Calculated properties

[r2SCAN] Ca3MgO4 (P4/mmm): computed largest eigenvalue gap in the neighborhood of the Fermi level = 4.357 eV, computed E_gap (HOMO-LUMO) = 4.357 eV
[r2SCAN+D3(BJ)] Ca4Sn3GeN8 (R-3m), neutral V_N (next to 3 Ca, 1 Ge and 2 Sn), supercell of 32 atoms: computed largest eigenvalue gap in the neighborhood of the Fermi level = 0.499 eV, computed E_gap (HOMO-LUMO) = 0.000 eV
[HSE06+D3(BJ)] Al2PN (Cm): computed largest eigenvalue gap in the neighborhood of the Fermi level = 3.038 eV, computed E_gap (HOMO-LUMO) = 3.038 eV
[HSEsol] YNbO4 (P2/c), neutral O_i, supercell of 24 atoms: computed largest eigenvalue gap in the neighborhood of the Fermi level = 4.979 eV, computed E_gap (HOMO-LUMO) = 4.979 eV; vs experimental value: undoped YNbO4 (monoclinic fergusonite, C2/c): band gap = 4.55 eV (powder, UV-vis diffuse reflectance)
[HSE06] Be2SnSiAs4 (I-4), Mg_Be (site 2 of 2), substitution level 1/10: computed largest eigenvalue gap in the neighborhood of the Fermi level = 1.444 eV, computed E_gap (HOMO-LUMO) = 1.444 eV
[HSE06] Pb7Bi4Se13 (P-1), neutral Cu interstitial, 48-atom cell: computed largest eigenvalue gap in the neighborhood of the Fermi level = 0.776 eV, computed E_gap (HOMO-LUMO) = 0.000 eV; vs experimental value: undoped Pb7Bi4Se13 (C2/m): band gap = 0.23 eV (diffuse reflectance)
[r2SCAN] MgCd3Se3Te (P3m1), Cl_Se (site 3 of 3), substitution level 1/12: computed largest eigenvalue gap in the neighborhood of the Fermi level = 0.632 eV, computed E_gap (HOMO-LUMO) = 0.000 eV
[LDA] Ga3AlP2As2 (Amm2), neutral O_i, supercell of 32 atoms: computed largest eigenvalue gap in the neighborhood of the Fermi level = 1.062 eV, computed E_gap (HOMO-LUMO) = 1.062 eV
[PBE0] Ba2SiSe4 (Ama2), neutral Si vacancy, 28-atom cell: computed largest eigenvalue gap in the neighborhood of the Fermi level = 2.942 eV, computed E_gap (HOMO-LUMO) = 2.942 eV
[N12] Al4CO4 (Cmc21), Pb_Al (site 3 of 3), 6.25% Pb doping: computed largest eigenvalue gap in the neighborhood of the Fermi level = 2.051 eV, computed E_gap (HOMO-LUMO) = 0.395 eV
[r2SCAN] Cd3HgSeTe3 (P1), As_Te (site 1 of 3), substitution level 1/12: computed largest eigenvalue gap in the neighborhood of the Fermi level = 0.343 eV, computed E_gap (HOMO-LUMO) = 0.000 eV
[HSE06] Ba3SiI2 (Fddd), As_Si, substitution level 1/4: computed largest eigenvalue gap in the neighborhood of the Fermi level = 0.568 eV, computed E_gap (HOMO-LUMO) = 0.000 eV